Computed values

## phenacite-type Ge3N4(0001), 4.7 Å thin film
PBE0@PBE results
ionization energy: 7.32 eV

## Hf2Nb3WN6 (P3m1), Ta-for-W substitution (Ta(W)), 1-in-4 replacement
MACE-MPA-0 (machine-learned potential) results
substitution energy E_sub: -2.39 eV

## AgGaNBr(11-20) (R3m), 10.0 Å thin film
PBE0+D3(BJ)-ATM results
calculated minimum direct band gap: 2.281 eV

## WMoO4 (Cm), sheet, 5 layers
PBE+D3(BJ) results
cleavage energy: 0.50 J m⁻²

## wurtzite AlP(11-20) (P6_3mc), 11.7 Å thin film
r²SCAN results
EA: 3.84 eV

## corundum-type Ga2O3
HSE06@PBE results
calculated maximum gap around the Fermi energy: 4.407 eV
calculated energy of the lowest unoccupied state relative to the highest occupied state: 4.407 eV
measured: band gap 5.1 eV (α, corundum)

## BaZnF4 (Cmc21)
PET-MAD-S 1.6 (machine-learned potential) results
mean atomic volume: 14.8 Å^3/atom
measured: volume 14.79 Å³/atom (10 K, diffraction)

## Ti2CTe2 (I4/mmm), P-for-Te substitution (P(Te)), 1-in-10 replacement
LDA results
remark: doubtful: it includes the strain energy of another functional's geometry
substitution energy E_sub: 0.38 eV

## Hf2ZrGa (Pmm2)
LDA results
mean atomic volume: 19.3 Å^3/atom

## bcc K(001), 7.8 Å thin film
LDA results
remark: doubtful
density of states within about 0.2 eV of the Fermi energy: 0.782 states/eV per atom

## Ga4Te2SeS (P3m1)
MACE-MPA-0+D3(BJ) (machine-learned potential) results
elastic stiffness c44: 12.55 GPa
Poisson's ratio (Voigt–Reuss–Hill average): 0.268

## TaNb6N7 (P-6m2), F substituting for N (site 2 of 4), 4.76% F
GGA-PBE results
lattice parameter along the a axis: 2.961 angstrom
c lattice constant: 20.33 angstrom
average distance from the impurity site to the 6 nearest atoms: 2.341 angstrom
change in cell volume per atom: 0.835 %